Computed values

[r2SCAN+U] LiAc₃Mn₂O₉ (space group P-3m1): volume = 11.9 Å^3/atom
[r2SCAN+U] manganese(III) metaphosphate (space group Cc): volume = 12.5 Å^3/atom [measured: MnP3O9 (Pccn): volume 12.66 Å³/atom (diffraction)]